Computed values

Q: What does DFT-PBEsol give for BaLuCuFeO$_{5}$ (P4mm) (uniaxial strain ε = +1.5% along [110]) (remark: not the ground state)?
A: The density of states within about 0.2 eV of the Fermi level is 0.255 states/eV per atom, the spin polarisation near the Fermi level is -6.85 %, the largest spin moment on one atom is 3.412 μB, the energy relative to the unstrained cell is 2.346 meV/atom and the uniaxial stress, positive in tension is 4.131 GPa.

Q: What does OFR2 give for BaCaPd2Si2 (P4mm)?
A: The density of states within about 0.2 eV of the Fermi level is 0.669 states/eV per atom.

Q: What does DFT-PBEsol give for double perovskite Sr2AlTaO6 (Fm-3m) (remark: doubtful: two programs disagree under PBEsol)?
A: The extinction coefficient at 193 nm is 0.613.

Task: estimate the r2SCAN+SOC result for NiPtO$_{4}$ (P$\bar{3}$m1).
Answer: electron effective mass 1.27 electron masses

Q: What does HISS give for FeRh$_{6}$Pd (Pmm2) (remark: not the ground state)?
A: The theoretical band gap is 0.0 eV.

Task: estimate the r2SCAN-L result for Rh$_{2}$NiCuAl$_{4}$ (Amm2) (under 5 GPa pressure).
Answer: density of states within about 0.2 eV of the Fermi level 0.377 states/eV per atom

Q: What does DFT (r2SCAN) give for La$_{2}$Mo$_{2}$C$_{3}$ (C2/m) ((100) in-plane biaxial strain of -1.5%)?
A: The lattice constant a is 12.56 Å, the lattice constant b is 3.430 Å, the lattice constant c is 5.916 Å, the density is 7.380 g/cm³, the mean distance to the nearest neighbour is 2.214 Å and the shortest distance from La to its first shell of neighbours is 2.572 Å.

Q: What does DFT (r2SCAN) give for CuAg7 (Fm-3m) (+2% biaxial strain in the (100) plane)?
A: The density of states within about 0.2 eV of the Fermi level is 0.263 states/eV per atom, the energy relative to the unstrained cell is 7.070 meV/atom and the mean in-plane stress, positive in tension is 3.324 GPa.

Q: What does MACE-MPA-0 (machine-learned potential) give for Hg$_{3}$PbTe$_{4}$ (P$\bar{4}$3m)?
A: The bulk modulus is 35 GPa.

Q: What does DFT-PBEsol give for Ti$_{6}$CrWFe$_{4}$ (I4/mmm)?
A: The formation energy is -0.3 eV per atom.

Q: What does MACE-MPA-0 (machine-learned potential) give for HfV4CN4 (R3m)?
A: The bulk modulus is 251 GPa.

Task: estimate the DFT-PBEsol result for Rb$_{2}$H$_{4}$AsPO$_{8}$ (C2).
Answer: formation energy -1.7 eV per atom

Task: estimate the WC result for AuVS$_{2}$ (R$\bar{3}$m) (under 5 GPa pressure).
Answer: volume 16 Å³ per atom
Experiment gives AuVS2 (P63/mmc) at ambient pressure a volume of 16.49 Å³/atom (diffraction).

Q: What does mTASK give for CaNiOS (Cmc21)?
A: The density of states within about 0.4 eV of the Fermi level is 0.710 states/eV per atom.

Q: What does rVV10+SOC give for TiPt$_{3}$S$_{3}$Se$_{5}$ (P3m1)?
A: The density of states within about 0.4 eV of the Fermi level is 0.316 states/eV per atom.

Q: What does DFT (r2SCAN) give for Ti$_{5}$CrMn$_{6}$ (Immm)?
A: The formation energy is 0.0 eV per atom.

Task: estimate the DFT (LDA) result for Ir2NiSi2 (P3m1) (remark: doubtful: it includes the strain energy of another functional's geometry).
Answer: formation energy -0.2 eV per atom

Q: What does DFT-PBEsol give for LaRuCoSi$_{2}$ (I$\bar{4}$m2)?
A: The formation energy is -0.8 eV per atom.

Q: What does r2SCAN+rVV10 give for Sn$_{2}$S$_{3}$Se (P3m1) (+3% biaxial strain in (0001), no Poisson relaxation)?
A: The electron effective mass is 0.41 electron masses.

Task: estimate the DFT-PBEsol result for fcc Ir (Fm$\bar{3}$m).
Answer: volume 14 Å³ per atom
In the lab, it shows a volume of 14.15 Å³/atom (diffraction).

Q: What does SevenNet-0 (machine-learned potential) give for TiMnFe$_{4}$ (F$\bar{4}$3m)?
A: The volume is 12 Å³ per atom.

Task: estimate the DFT (r2SCAN) result for HfNb$_{2}$MoC$_{4}$ (C2/m).
Answer: shortest distance from Nb to its first shell of neighbours 2.196 Å and longest distance from Nb to its first shell of neighbours 2.280 Å

Q: What does PBEsol+DMFT give for Ti$_{3}$VRu$_{2}$Si$_{4}$ (Amm2) (uniaxial strain ε = +1.5% along [010])?
A: The largest lasting moment of a d shell in the paramagnet is 0.852 μB, the largest instantaneous moment of a d shell is 2.055 μB and the mass enhancement of the quasiparticles is 1.507.

Q: What does AM05 give for Ti$_{2}$MnIr$_{2}$CoAl$_{2}$ (P$\bar{4}$m2)?
A: The formation energy is -0.8 eV per atom.